Computed values

When SnMoS4 (R3m) is calculated with r²SCAN+D3(BJ), the lattice constant a is 3.376 Å, the lattice constant c is 36.72 Å, the density is 4.714 g/cm³ and the mean distance to the nearest neighbour is 2.496 Å.
We ran SCAN on Mg2CdS2Se (Cmc21) (remark: doubtful: it includes the strain energy of another functional's geometry) and found that its formation energy is -1.32 eV per atom.
We ran SevenNet-0 (machine-learned potential) on Ta6AgSn (Pm-3) (remark: doubtful: the cell is unstable against strain in DFT) and found that its longitudinal speed of sound in a polycrystal is 4.318 km/s, its transverse speed of sound in a polycrystal is 1.880 km/s and its elastic Debye temperature is 238.4 K.
We ran r²SCAN on tantala (Cmmm) (external pressure of 9 GPa) and found that its lowest optical phonon at the zone centre (negative if imaginary) is -49.13 cm⁻¹.
When BaAg2Sn2 (I4/mmm) is calculated with HISS, the lowest optical phonon at the zone centre (negative if imaginary) is 28.81 cm⁻¹.
We ran GGA-PBEsol on Mg2Hg2SSeTe2 (Cmm2) and found that its transverse speed of sound in a polycrystal is 1.525 km/s and its elastic Debye temperature is 165.5 K.
We ran HSE on GaB3As3Sb (P3m1) and found that its volume is 16.8 Å³ per atom.
We ran PET-OMAD-S (machine-learned potential) on CdPb4SSe4 (I-4m2) and found that its lowest optical phonon at the zone centre (negative if imaginary) is -35.51 cm⁻¹.
When Ca2PtSn (P4/mmm) is calculated with r²SCAN+SOC (remark: doubtful), the density of states within about 0.2 eV of the Fermi level is 0.337 states/eV per atom and the mean Fermi velocity is 8.188 10⁵ m/s.
When AuSiAs (R3m) (+1.5% strain applied along the [11-20] axis) is calculated with GGA-PBEsol, the lowest optical phonon at the zone centre (negative if imaginary) is 77.73 cm⁻¹.
We ran PET-MAD-S 1.6 (machine-learned potential) on Al3Ni2 (Immm) (-1% biaxial strain in the (100) plane) and found that its lowest optical phonon at the zone centre (negative if imaginary) is 103.3 cm⁻¹.
We ran HISS on CaGa2S2Te2 (C2) and found that its bulk modulus is 33 GPa.
We ran MACE-MPA-0 (machine-learned potential) on W4Rh (R-3m) and found that its formation energy is 0.13 eV per atom.
When Cu2ZnIn2Se2S3 (Cm) is calculated with PBEsol+D3(BJ) (remark: doubtful: it includes the strain energy of another functional's geometry), the energy of mixing from Cu2ZnIn2S5 and Cu2ZnIn2Se5 in the Cm structure is 2.598 meV/atom.
When BaZnTe2O7 (Ama2) (-1% biaxial strain in the (001) plane) is calculated with AK13, the calculated smallest direct gap is 2.594 eV.
In the lab, unstrained GdTaO4 (C2/c) shows a saturation moment per atom of 1.147 μB (powder, saturating magnetisation at 2 K and 9 T). We ran HSE on gadolinium tantalate (P2/c) ((001)-plane biaxial strain: -1%) and found that its magnetic moment is 1.17 μB per atom.
When PbBi2SnO6 (R3) is calculated with HSE, the lowest optical phonon at the zone centre (negative if imaginary) is 66.78 cm⁻¹.
We ran r²SCAN on In3GaN3Sb (Pm) and found that its volume is 19.2 Å³ per atom.
We ran r²SCAN on SrMgSi (F-43m) and found that its volume is 28.6 Å³ per atom.
We ran HSE on Ti3S4Se2 (Cm) (remark: doubtful) and found that its calculated band gap is 0.24 eV.
We ran GGA-PBEsol on In5P2Sb3 (R3m) and found that its shear modulus (Hill average) is 22.43 GPa, its Young's modulus (Hill average) is 58.39 GPa, its elastic constant C11 is 81.68 GPa, its elastic constant C12 is 35.10 GPa, its elastic constant C13 is 28.73 GPa and its elastic constant C33 is 94.01 GPa.
When Ti6InSb2 (P-62m) is calculated with vdW-DF-C09, the density of states within about 0.2 eV of the Fermi level is 0.575 states/eV per atom.
We ran GGA-PBEsol on K2Ca2BiAs (P4mm) (remark: without LO-TO splitting) and found that its highest zone-center phonon is 208 cm⁻¹.
When Mn2AlSi2 (P-3m1) is calculated with MACE-MPA-0 (machine-learned potential) (remark: not the ground state; without LO-TO splitting), the highest zone-center phonon is 368 cm⁻¹.